Simulation summary

Q: What does GGA-PBEsol give for CoFeB [Cm] ([010] axis strained uniaxially by -1.6%)?
A: The net magnetization is 0.93 Bohr magnetons per atom.

Q: What does PW91 give for NiFe [Pm-3m]?
A: The net magnetization is 1.76 Bohr magnetons per atom.
In the lab, Fe0.5Ni0.5 (alloy, Fm-3m) shows a saturation moment per atom of 1.56 μB (single crystal, 300 K, disordered, volume magnetization).

Task: estimate the PBE+U result for V3NiCdO10 [C2/m].
Answer: net magnetization 0.07 Bohr magnetons per atom

Task: estimate the PBE+U result for Mg4MnO6 [R-3c].
Answer: net magnetization 0.00 Bohr magnetons per atom

Q: What does GGA-PBEsol give for shandite Sn2Co3S2 ((11-20) plane strained biaxially by -3%)?
A: The net magnetization is 0.12 Bohr magnetons per atom.
Measurements on Sn2Co3S2 (R-3m) find a net moment of 0.129 μB/atom (roughly, at 2 K, by SQUID magnetometry, on a single crystal).

Task: estimate the r²SCAN result for Ni4PtCoMn2 [Pmm2].
Answer: net magnetization 1.50 Bohr magnetons per atom

Q: What does PBE+D2 give for MnP-type FeP [Pnma]?
A: The net magnetization is 0.00 Bohr magnetons per atom.

Task: estimate the rSCAN result for Cu2ReCl6 [R-3] (remark: not the ground state).
Answer: net magnetization 0.33 Bohr magnetons per atom

Task: estimate the GGA-PBE result for TiTe [Fm-3m] (remark: not the ground state).
Answer: net magnetization 0.66 Bohr magnetons per atom

Q: What does PBE+U give for CoMnNiO4 [Imma]?
A: The net magnetization is 0.29 Bohr magnetons per atom.

Q: What does DFT-LDA give for Mn3Ni3SbP2 [P-6]?
A: The net magnetization is 0.89 Bohr magnetons per atom.

Q: What does r²SCAN give for VRb2PAs [Immm]?
A: The net magnetization is 0.38 Bohr magnetons per atom.

Task: estimate the r²SCAN result for Heusler VMn2Al [Fm-3m] (remark: doubtful).
Answer: net magnetization 1.05 Bohr magnetons per atom
Measurements on VMn2Al (Fm-3m) find a saturation moment per atom of 0.455 μB (L2_1).

Q: What does GGA-PBE give for Pt2Co3Fe5 [P4/mmm]?
A: The net magnetization is 2.03 Bohr magnetons per atom.

Task: estimate the r²SCAN result for NaBaCoF6 [Cc].
Answer: net magnetization 0.45 Bohr magnetons per atom

Q: What does GGA-PBE give for TiY3O6 [Cm]?
A: The net magnetization is 0.09 Bohr magnetons per atom.

Q: What does RPBE give for FeCoNi2B2 [Fmm2] (-1.2% uniaxial strain along [010])?
A: The net magnetization is 0.50 Bohr magnetons per atom.

Task: estimate the GGA-PBE result for FeNiLuO4 [R3m].
Answer: net magnetization 0.70 Bohr magnetons per atom

Q: What does PBE+U give for sigma-Ni2P2O7 ((001) plane strained biaxially by +2%) (remark: not the ground state)?
A: The net magnetization is 0.36 Bohr magnetons per atom.

Task: estimate the DFT-LDA result for stannite-type SnFeCu2Se4.
Answer: net magnetization 0.00 Bohr magnetons per atom

Task: estimate the RPBE result for Mn2MgTe3 [P-3m1] (fixed CdMn2Te3 cell).
Answer: net magnetization 0.00 Bohr magnetons per atom

Q: What does r²SCAN give for In2CoF8 [P21/c]?
A: The net magnetization is 0.27 Bohr magnetons per atom.

Q: What does revPBE give for Fe2Mn [C2/m] ([100] axis strained uniaxially by -2.25%) (remark: doubtful)?
A: The net magnetization is 0.00 Bohr magnetons per atom.

Task: estimate the PW91 result for CrAu4 [I4/m].
Answer: net magnetization 0.77 Bohr magnetons per atom